crystal, space group, system, measured, method, result
carbon tetrafluoride phase II, -, at 1.5 GPa, "CF4 (C2/c): a = 8.435, b = 4.32, c = 8.48 Å (diffraction, on the paper's own axes)", HSE06+D3, a-axis length 8.219 Å; unit-cell edge length b 4.092 Å; cell length c 7.954 Å; theoretical density 2.496 g/cm3; avg. NN distance rNN 1.324 Å; shortest F–neighbor distance in the first coordination shell 1.324 Å
Pt₂CoPdNi₄Si₄, "Amm2, no. 38", biaxially strained by +0.5% in the (001) plane, -, SOGGA11, volume 13.0 Å³ per atom
AgCuHgZrS₄, "I4̄, no. 82", -, -, GGA-PBEsol, volume 22.2 Å³ per atom
Ge₆SnTe₈, "R3̄, no. 148", -, -, r²SCAN+rVV10, a-axis length 9.741 Å; cell length c 16.94 Å; theoretical density 5.637 g/cm3; avg. NN distance rNN 2.733 Å; shortest Sn–neighbor distance in the first coordination shell 2.967 Å; longest Sn–X distance (X = first-shell neighbor) 2.967 Å